HSE06@PBE gives a sheet of 3R-MoTe2 (space group R3m) (3 layers) (remark: doubtful) an electron affinity of 3.46 eV. As measured, MoTe2 (P63/mmc) has an electron affinity of 4.14 eV (film, 5.6 nm, UPS valence edge combined with the Tauc gap).